DFT results

crystal; space group; system; experiment; functional; remark; result
MnSbO3; P4mm; -; -; rev-vdW-DF2; -; formation energy -1.46 eV per atom
ScNbGa2Sb2; Amm2; under biaxial strain of +2.4% in the (001) plane, other dimensions fixed; -; PET-MAD-S 1.6 (machine-learned potential); -; "energy relative to the unstrained cell 15.19 meV/atom; mean in-plane stress, positive in tension 4.754 GPa"
KLaSiS4; P21/m; under biaxial strain of +2.4% in the (001) plane, other dimensions fixed; -; PBEsol; doubtful; hole mass (harmonic mean over directions) 0.730 m_e
CuAu-ordered GaAlN2; P-4m2; ε_biax = +1% in the (001) plane; -; vdW-DF; -; volume 11.7 Å³ per atom
Ni3Cu4; I4/mmm; pressure: 4 GPa; -; r2SCAN; -; "density of states within about 0.2 eV of the Fermi level 0.739 states/eV per atom; spin polarisation near the Fermi level -40.64 %; largest spin moment on one atom 0.556 μB"
Ni5AuSn2; Amm2; under uniaxial strain of -4.5% in the [010] direction; -; PBEsol+SOC; -; density of states within about 0.2 eV of the Fermi level 0.540 states/eV per atom
WCoGe; P-62m; -; -; PET-OMat-S (machine-learned potential); without LO-TO splitting; highest zone-center phonon 309 cm⁻¹
ZrTiSi2; P21/m; -; -; PET-OMat-S (machine-learned potential); -; "shear modulus (Hill average) 88.10 GPa; Young's modulus (Hill average) 218.7 GPa"
platinum disulfide; P-3m1; under uniaxial strain of +1% in the [1-100] direction; "unstrained PtS2 (CdI2 type (C6), P-3m1): a = 3.54, c = 5.02 Å; unstrained PtS2 (P-3m1): density 7.85 g/cm³ (300 K)"; PBE+D3(BJ); -; "lattice constant a 3.603 Å; lattice constant c 4.650 Å; density 8.287 g/cm³; mean distance to the nearest neighbour 2.393 Å; shortest distance from Pt to its first shell of neighbours 2.393 Å; longest distance from Pt to its first shell of neighbours 2.400 Å"
Sc2ZnAl; P4/mmm; -; -; SevenNet-l3i5 (machine-learned potential); without LO-TO splitting; highest zone-center phonon 259 cm⁻¹
willemite-II Si3N4; I-43d; -1.5% biaxial strain in the (001) plane; -; GFN1-xTB (tight binding); -; "energy relative to the unstrained cell 4.404 meV/atom; mean in-plane stress, positive in tension -4.522 GPa"
2H-tungsten diselenide; P63/mmc; under uniaxial strain of -2.4% in the [0001] direction; unstrained WSe2 (P63/mmc): highest zone-centre phonon 310 cm⁻¹ (resonant Raman scattering); MACE-MPA-0+D3(BJ) (machine-learned potential); without LO-TO splitting; highest zone-center phonon 296 cm⁻¹
LaAgO3; P63cm; -; -; PBE; -; volume 15.7 Å³ per atom
Sb2S2Te; I41md; -; -; r2SCAN; doubtful: it includes the strain energy of another functional's geometry; formation energy -0.07 eV per atom
Zr2Al3C4; P63/mmc; -; -; LAK; doubtful: it includes the strain energy of another functional's geometry; formation energy -0.59 eV per atom
cubic sodium tantalate; Pm-3m; -; -; vdW-DF-C09; doubtful; electron effective mass 0.39 electron masses
ZrSnS2Se2; Cm; ε_biax = -1.2% in the (100) plane; -; r²SCAN+D3(BJ); doubtful: the gap is so narrow that the bands may be crossed or inverted; calculated band gap 0.03 eV
EuRh8CoSi2; I41/amd; -; -; PBE+U; -; calculated gap between filled and empty bands at the mesh's k-points, which can be wider than the band gap (0 if under 0.1 eV) 0.00 eV
HfZr3O8; P-4m2; -; -; PBE; -; volume 14.5 Å³ per atom
gallium(II) sulfide; -; isolated sheet, strained +3% along both in-plane axes; -; r2SCAN; -; calculated smallest direct gap 2.222 eV
GaAlO3; R3m; -; -; r2SCAN; -; hole mass (harmonic mean over directions) 0.831 m_e
TiCrN2; P3m1; under uniaxial strain of +0.75% in the [0001] direction; -; PBE; -; "lattice constant a 3.214 Å; lattice constant c 5.149 Å; density 4.611 g/cm³; mean distance to the nearest neighbour 1.950 Å; shortest distance from Ti to its first shell of neighbours 1.977 Å; longest distance from Ti to its first shell of neighbours 1.981 Å"
GeSi5; P3m1; -; -; PBE; -; bulk modulus 84 GPa
diamond cubic tin; -; pressure: 1 GPa; -; WC; -; density of states within about 0.2 eV of the Fermi level 0.059 states/eV per atom